First-principles data

formula; space group; case; theory; remark; result; lab value
CuAgCeGe₂; I4̄m2, no. 119; ε_biax = -0.5% in the (001) plane; PET-OMat-S (machine-learned potential); -; "energy relative to the unstrained cell 0.352 meV/atom; mean in-plane stress, positive in tension -0.591 GPa"; -
MoReO₆; P6/mmm, no. 191; ε_biax = +2% in the (101̄0) plane; PET-MAD-S 1.6 (machine-learned potential); -; volume 15 Å³/atom; -
cubic SrTiO3; Pm-3m; +1.6% biaxial strain in the (001) plane, other dimensions held; DFT-LDA; without LO-TO splitting; highest zone-center phonon 540 cm-1; unstrained SrTiO3 (cubic perovskite, Pm-3m): highest zone-centre phonon 546.1 cm⁻¹ (single crystal, 300 K, FTIR reflectivity)
orthorhombic SnSe; Pnma, no. 62; -; HSE06 hybrid DFT; -; calculated band gap 1.1 eV; band gap 0.9 eV (approximate)
CaH₄ZnO₄; -; nanosheet, in-plane strain: +1%, biaxial; GLLB-SC; -; electron effective mass 0.59 m_e; -
ordered Ge₀.₅Si₀.₅O₂; P4̄2₁m, no. 113; ε_biax = -1.2% in the (100) plane; DFT (PBEsol); -; "lattice constant c 5.529 Å; density 5.299 g/cm³; mean distance to the nearest neighbour 1.790 Å; shortest distance from Si to its first shell of neighbours 1.773 Å; longest distance from Si to its first shell of neighbours 1.845 Å; strain normal to the (100) plane 1.318 %"; -
beta-V₂Zn₂O₇; -; at 3 GPa; GLLB-SC; -; calculated band gap 3.4 eV; -
anti-CdI2-type W₂C; -; -; DFT (PBEsol); -; volume 12 Å³/atom; -
Nb₂TaHfN₄; P4/mmm, no. 123; -; DFT (PBE); -; density of states within about 0.2 eV of the Fermi level 0.432 states/eV per atom; -
Cu₃Ti₄YO₁₂; Im3̄, no. 204; -; DFT (PBE); -; "density of states within about 0.4 eV of the Fermi level 0.199 states/eV per atom; largest spin moment on one atom 0.425 μB"; -
Ti4CN3; C2/m; +1.5% biaxial strain in the (001) plane; r2SCAN meta-GGA; -; "density of states within about 0.2 eV of the Fermi level 0.370 states/eV per atom; energy relative to the unstrained cell 7.943 meV/atom; mean in-plane stress, positive in tension 8.873 GPa"; -
PbTlI₃; Pm3̄m, no. 221; -; MACE-MPA-0+D3(BJ) (machine-learned potential); -; "shear modulus (Hill average) 5.77 GPa; Young's modulus (Hill average) 15.88 GPa; elastic constant C11 48.74 GPa; elastic constant C12 7.43 GPa; elastic constant C44 1.50 GPa; Poisson's ratio (Hill average) 0.375"; -
HfBa₄O₆; R3̄c, no. 167; +1% biaxial (0001) strain at constant perpendicular cell length; DFT (PBE); -; "mean distance to the nearest neighbour 2.376 Å; shortest distance from O to its first shell of neighbours 2.137 Å; longest distance from O to its first shell of neighbours 2.137 Å"; -
BaSrZr2O6; R3m; +2.25% biaxial strain in the (0001) plane, other dimensions held; HSE06@PBE; -; calculated band gap 5.0 eV; -
K2Na2OI2; I4/mmm; +3.6% biaxial strain in the (001) plane; PET-OMAD-S+D3(BJ) (machine-learned potential); -; "energy relative to the unstrained cell 7.920 meV/atom; mean in-plane stress, positive in tension 1.181 GPa"; -
AgNaClBr; R3m, no. 160; ε_biax = +3% in the (0001) plane; DFT (PBEsol); -; "energy relative to the unstrained cell 5.006 meV/atom; mean in-plane stress, positive in tension 1.221 GPa"; -